First-principles data

intermetallic CrRu$_4$Ga$_2$Al (I4mm, No. 107) by r2SCAN => G-modulus 106 GPa, tensile modulus 272 GPa
HgGa$_{6}$GeAs$_{8}$ (F-43m, no. 216) by r2SCAN => G-modulus 37 GPa, tensile modulus 93 GPa
cubic double perovskite MoYBa$_2$O$_6$ by r2SCAN => G-modulus 71 GPa, tensile modulus 184 GPa
intermetallic Li$_4$MgTiGa$_2$ (P-4m2, No. 115) by PBEsol => G-modulus 32 GPa, tensile modulus 77 GPa
intermetallic Fe$_2$Rh (P-3m1, No. 164) by r2SCAN => G-modulus 106 GPa, tensile modulus 272 GPa
scandium gallium oxide Sc$_3$Ga$_5$O$_{12}$ (Ia-3d, No. 230) by r2SCAN => G-modulus 86 GPa, tensile modulus 223 GPa
cobalt molybdenum nitride Co$_3$MoN$_4$ (I-42m, No. 121) by r2SCAN => G-modulus 51 GPa, tensile modulus 135 GPa
intermetallic FeNi$_2$Cu (P4/mmm, No. 123) by r2SCAN => G-modulus 80 GPa, tensile modulus 210 GPa
K2TaNb3O11 (P1) by r2SCAN => G-modulus 69 GPa, tensile modulus 178 GPa
BaSO$_4$ (P4/nmm, No. 129) by r2SCAN+rVV10 => G-modulus 26 GPa, tensile modulus 69 GPa [experiment: BaSO4 (Pnma): shear modulus 22.8 GPa (295 K, Voigt-Reuss-Hill average of measured elastic constants); BaSO4 (barite, Pnma): Young's modulus 57.8 GPa (polycrystal, natural massive barite)]
gaspéite (NiCO$_3$) by r2SCAN+U => G-modulus 77 GPa, tensile modulus 197 GPa
BaFe4As4 (Pmm2) by r2SCAN => G-modulus 33 GPa, tensile modulus 83 GPa
cesium chromium arsenide CsCrAs (P4/nmm, No. 129) by r2SCAN => G-modulus 14 GPa, tensile modulus 34 GPa
ZnBe3WN4 (R3m) by r2SCAN => G-modulus 143 GPa, tensile modulus 360 GPa
GaRu$_2$Fe$_2$Nb$_2$Ti (P-4m2, No. 115) by PBEsol => G-modulus 84 GPa, tensile modulus 225 GPa
copper iron oxide Cu$_{24}$Fe$_2$O$_{15}$ (C2, No. 5) by r2SCAN+U => G-modulus 10 GPa, tensile modulus 28 GPa
SiO2 (C2) by r2SCAN+rVV10 => G-modulus 23 GPa, tensile modulus 48 GPa [experiment: SiO2 (amorphous): Young's modulus 69 GPa (298 K); SiO2 (amorphous, silica glass): shear modulus 31.2 GPa]
tetragonal rutile VO$_2$ by r2SCAN+U => G-modulus 104 GPa, tensile modulus 272 GPa
iron indium rhodium oxide Fe$_6$InRh$_5$O$_{18}$ (P3, No. 143) by r2SCAN+U => G-modulus 81 GPa, tensile modulus 216 GPa
calcium ruthenium germanide CaRu$_2$Ge$_2$ (I4/mmm, No. 139) by r2SCAN => G-modulus 56 GPa, tensile modulus 144 GPa
intermetallic CaSn$_2$ (R-3m, No. 166) by r2SCAN => G-modulus 29 GPa, tensile modulus 70 GPa
intermetallic Fe$_2$Ru$_3$RhSn$_2$ (I-42d, No. 122) by r2SCAN => G-modulus 100 GPa, tensile modulus 260 GPa
TiFeLaSrSiN$_3$ (P4/nmm, No. 129) by r2SCAN => G-modulus 61 GPa, tensile modulus 158 GPa
sodium hafnium tungsten oxide Na$_3$HfWO$_5$ (C2/m, No. 12) by r2SCAN+U => G-modulus 56 GPa, tensile modulus 142 GPa
ruthenium boride Ru$_4$B$_5$ (P6$_3$/mmc, No. 194) by r2SCAN => G-modulus 189 GPa, tensile modulus 473 GPa
titanium ruthenium oxide Ti$_2$RuO$_6$ (Cmmm, No. 65) by r2SCAN+U => G-modulus 107 GPa, tensile modulus 279 GPa
lanthanum nickel manganese oxide La$_2$NiMnO$_6$ (C2, No. 5) by r2SCAN+U => G-modulus 75 GPa, tensile modulus 196 GPa
ZrGeSiO$_6$ (P312, No. 149) by r2SCAN => G-modulus 138 GPa, tensile modulus 349 GPa
intermetallic Ni$_7$Cu (Fm-3m, No. 225) by r2SCAN => G-modulus 94 GPa, tensile modulus 246 GPa
NbP (I41md) by r2SCAN => G-modulus 117 GPa, tensile modulus 292 GPa
CrVO$_5$P (C2/c, No. 15) by r2SCAN => G-modulus 96 GPa, tensile modulus 244 GPa
barium cobalt arsenide Ba$_2$CoAs$_2$ (Ibam, No. 72) by r2SCAN => G-modulus 19 GPa, tensile modulus 50 GPa